With HSE06, we obtain for cubic Y$_{3}$Ga$_{3}$Cr$_{2}$O$_{12}$ (Ia$\bar{3}$d) a calculated band gap of 4.84 eV.

With r²SCAN, we obtain for hexagonal Sr$_{3}$Pt (P6$_{3}$22) a calculated band gap of 0.00 eV.

Calculations on TlMgCrF6 (Ima2) with r²SCAN+U yield a calculated band gap of 3.74 eV.

With r²SCAN, we obtain for La2Ni4SnAs3 (P-4m2) a calculated band gap of 0.00 eV.

Calculations on hexagonal BiInO$_{2}$ (P6$_{3}$/mmc) with HSE06 yield a calculated band gap of 0.00 eV.

With r²SCAN, we obtain for Ba2Mg4AlGe3 (P-4m2) a calculated band gap of 0.00 eV.

With HSE06, we obtain for monoclinic CdSbS$_{2}$Br (C2/m) a calculated band gap of 2.31 eV.

Calculations on monoclinic Cs$_{2}$Hg$_{5}$ (C2/m) with r²SCAN yield a calculated band gap of 0.00 eV.

With r²SCAN, we obtain for orthorhombic La$_{8}$RuRh$_{3}$ (C222) a calculated band gap of 0.00 eV.

With HSE06, we obtain for orthorhombic Ba$_{2}$InAsS$_{5}$ (Cmc2$_{1}$) a calculated band gap of 1.97 eV.

With HSE06, we obtain for cubic TiCoRuAl (F$\bar{4}$3m) a calculated band gap of 0.82 eV.

Calculations on triclinic C$_{4}$H$_{10}$Sb (P$\bar{1}$) with HSE06 yield a calculated band gap of 1.88 eV.

Calculations on SrCaNBr (R3m) with HSE06 yield a calculated band gap of 3.23 eV.

With GW (G0W0@r²SCAN), we obtain for olivine-type Mg$_{2}$SiS$_{4}$ a calculated band gap of 4.94 eV.

Calculations on hexagonal Sc$_{3}$RuIn$_{3}$Si$_{2}$ (P$\bar{6}$2m) with r²SCAN yield a calculated band gap of 0.00 eV.

With HSE06, we obtain for triclinic MgGa$_{2}$Te$_{2}$Se$_{2}$ (P1) a calculated band gap of 2.48 eV.

With HSE06, we obtain for GeV4Te4S4 (F-43m) a calculated band gap of 0.27 eV.

Calculations on Ag3(AsO4)2 (P-1) with HSE06 yield a calculated band gap of 0.00 eV.

With r²SCAN, we obtain for tetragonal La$_{2}$RuZn$_{4}$ (P4/nmm) a calculated band gap of 0.00 eV.

With HSE06, we obtain for monoclinic PmHoO$_{2}$Te (P2$_{1}$/m) (remark: 4f levels left out) a calculated band gap of 2.47 eV.

With HSE06, we obtain for monoclinic Cs$_{3}$Tb$_{2}$DyS$_{6}$ (C2/m) (remark: 4f levels left out) a calculated band gap of 2.99 eV.

With r²SCAN, we obtain for orthorhombic CsTaWO$_{6}$ (Imma) a calculated band gap of 3.25 eV. In the lab, CsTaWO6 (alloy, Fd-3m) shows a band gap of 3.5 eV (diffuse reflectance).

With HSE06, we obtain for hexagonal BaAgP (P6$_{3}$/mmc) a calculated band gap of 0.75 eV.

Calculations on Ra2SrNpO6 (P21/c) with r²SCAN+U yield a calculated band gap of 3.15 eV.

Calculations on triclinic Sr(H$_{2}$SO$_{4}$)(HSO$_{4}$)$_{2}$ (P$\bar{1}$) with HSE06 yield a calculated band gap of 8.09 eV.

With HSE06, we obtain for tetragonal Ca$_{2}$NiPt$_{3}$As$_{4}$ (P$\bar{4}$m2) a calculated band gap of 0.00 eV.

With r²SCAN, we obtain for orthorhombic AgGa$_{5}$ (Cmmm) a calculated band gap of 0.00 eV.

Calculations on InHfF5 (P21/c) with HSE06 yield a calculated band gap of 4.10 eV.

With HSE06, we obtain for orthorhombic CaYCuTe$_{2}$Se (Cmcm) a calculated band gap of 1.17 eV.

Calculations on tetragonal Y$_{2}$Ir$_{3}$AuSi$_{4}$ (P$\bar{4}$m2) with HSE06 yield a calculated band gap of 0.00 eV.

With HSE06, we obtain for monoclinic C$_{2}$H$_{6}$N$_{2}$O (P2$_{1}$/c) a calculated band gap of 6.65 eV.

With r²SCAN, we obtain for orthorhombic Sr$_{3}$Rh$_{4}$Sb$_{4}$ (Immm) a calculated band gap of 0.00 eV.